C3Si7 (space group Cm, no. 8) (biaxial ε∥ = +1.6%, (001) plane) was studied in PET-OMat-S (machine-learned potential), where its atomic volume equals 14.0 Å^3/atom. RhPS (space group Pmn2_1, no. 31) was studied in GGA-PBEsol, where its frequency of the lowest Γ-point optical mode (negative values denote imaginary frequencies) equals 156.8 1/cm. In2Ga3N3Sb2 (space group R3m) was studied in WC (remark: doubtful: it includes the strain energy of another functional's geometry), where its ΔHf equals -0.15 eV per atom. AuAl2S3I (space group Cm) was studied in vdW-DF-C09, where its harmonic average of the effective mass of holes over crystal directions equals 1.159 m_e. KNaZnCdSbAs (space group P3m1) was studied in GGA-PBEsol, where its atomic volume equals 26.9 Å^3/atom. MnRhCoSi (space group F-43m, no. 216) (biaxial ε∥ = -2%, (001) plane) was studied in GGA-PBEsol, where its D_calc equals 8.634 g/cc, its mean NN distance equals 2.483 Å, its minimum first-shell distance around Si equals 2.483 Å, its distance from Si to its farthest first-shell neighbor equals 2.483 Å and its out-of-plane strain ε⊥ for the (001) orientation equals 2.611 %. Within MN12-SX, Y4In3GaO12 (space group P-1) is found to have a calculated minimum direct band gap of 3.537 eV. Within GGA-PBEsol, Au2InBi2 (space group P2_1/m, no. 11) (biaxial ε∥ = +0.8%, (100) plane) is found to have an elastic strain energy of 0.889 meV per atom and an average in-plane normal stress (+ tensile, − compressive) of 0.719 GPa. Within optB88-vdW, AuIF6 (space group Immm, no. 71) (remark: doubtful) is found to have a harmonic average of the effective mass of holes over crystal directions of 0.416 m_e. Sc2Hf3N4 (space group P-3m1, no. 164) was studied in HSEsol, where its density of states N(E) averaged over approximately EF ± 0.2 eV equals 0.221 states/eV per atom. MgCu2SiS4 (space group Pmn2_1, no. 31) was studied in GGA-PBEsol, where its harmonic average of the effective mass of holes over crystal directions equals 0.746 m_e. Pd2Ni2SnGe (space group C2/m, no. 12) was studied in GGA-PBEsol (remark: without LO-TO splitting), where its ω_max(Γ) equals 281 1/cm. CaMg5Se6 (space group C2/m) was studied in GGA-PBEsol (remark: without LO-TO splitting), where its ω_max(Γ) equals 315 1/cm. Ca5Bi2O2 (space group P4/mmm, no. 123) (biaxial ε∥ = +1.2%, (001) plane) was studied in GGA-PBEsol, where its energy at which optical absorption first reaches 10 per micrometre equals 1.503 eV, its reflectance at 589 nm equals 33.35 %, its n at 589 nm equals 3.358, its extinction coefficient at 589 nm equals 1.077, its n at 193 nm equals 1.000 and its extinction coefficient at 193 nm equals 1.654. Hf3TiCr2Si4 (space group Amm2, no. 38) (-1% [100] uniaxial strain) was studied in r²SCAN, where its atomic volume equals 15.4 Å^3/atom. Within GGA-PBEsol, magnesium phosphide (space group C2/m, no. 12) (biaxial ε∥ = -1.6%, (001) plane) is found to have an atomic volume of 19.3 Å^3/atom. Experimentally, unstrained Mg3P2 (Pn-3m) has a volume of 20.75 Å³/atom (diffraction). Cd3Hg4STe6 (space group R3m, no. 160) was studied in Stillinger-Weber (force field), where its G_VRH equals 18.05 GPa, its Young's modulus E in the Hill approximation equals 47.75 GPa, its C11 equals 71.03 GPa, its C12 equals 32.74 GPa, its C13 equals 30.67 GPa and its C33 equals 74.59 GPa. CuAuSn (space group R-3m) was studied in PET-OMat-S (machine-learned potential), where its frequency of the lowest Γ-point optical mode (negative values denote imaginary frequencies) equals 27.12 1/cm. Within HSE, RbCuWO4 (space group I-4, no. 82) (biaxial ε∥ = +3%, (001) plane) is found to have an atomic volume of 20.4 Å^3/atom. Within r²SCAN, Zn3Ga2Se6 (space group R3, no. 146) (biaxial ε∥ = -1%, (10-10) plane) is found to have an atomic volume of 23.6 Å^3/atom. Within HSE, NbPdSi (space group Pnma, no. 62) (under uniaxial strain of +2% in the [100] direction, other dimensions fixed) is found to have a calculated bandgap of 0.00 eV. Within HSE, Mo4AuGeC2 (space group P-6m2) is found to have an atomic volume of 13.4 Å^3/atom. Within mBJ, ScGeIO6 (space group P312) (remark: doubtful: the cell's symmetry or starting geometry may have kept it from a lower structure) is found to have an energy at which optical absorption first reaches 10 per micrometre of 2.979 eV, a reflectance at 589 nm of 14.07 %, a n at 589 nm of 2.200, an extinction coefficient at 589 nm of 0.003, a n at 193 nm of 1.965 and an extinction coefficient at 193 nm of 0.650. Within r²SCAN, La4PdAg3 (space group Pmm2, no. 25) is found to have a distance from La to its farthest first-shell neighbor of 3.398 Å. Within MACE-MPA-0 (machine-learned potential), Fe5Pt4Ni4 (space group I4/m, no. 87) (at 2 GPa) is found to have an atomic volume of 12.9 Å^3/atom. Within GGA-PBEsol, Pb2MgSbP (space group Cmc2_1, no. 36) (remark: doubtful: the gap is so narrow that the bands may be inverted) is found to have an electron effective mass of 0.34 m_e. Within DFT-LDA, 1T-titanium diselenide (+0.75% [1-100] uniaxial strain) is found to have a density of states N(E) averaged over approximately EF ± 0.2 eV of 0.341 states/eV per atom and an average Fermi velocity of 3.558 10⁵ m/s. Within MACE-MPA-0 (machine-learned potential), Mg3CdZn3O7 (space group R3m, no. 160) is found to have a ΔHf of -1.99 eV per atom. Mg3Hg2Zn3S8 (space group P3m1, no. 156) was studied in PET-OMat-S (machine-learned potential), where its atomic volume equals 22.9 Å^3/atom. Within r²SCAN, H4MnO2Cl2 (space group C2/m, no. 12) (-3% [001] uniaxial strain) (remark: not the ground state) is found to have a maximum atom-resolved spin moment of 4.548 μB, an elastic strain energy of 1.769 meV per atom and a tension-positive uniaxial stress of -1.273 GPa. Mg2HfZrN4 (space group P2/m) (-2% biaxial strain in the (001) plane) was studied in rev-vdW-DF2, where its calculated minimum direct band gap equals 1.143 eV. Within HSE12s, TiNbRu2Co2 (space group Imm2, no. 44) is found to have a calculated bandgap of 0.00 eV.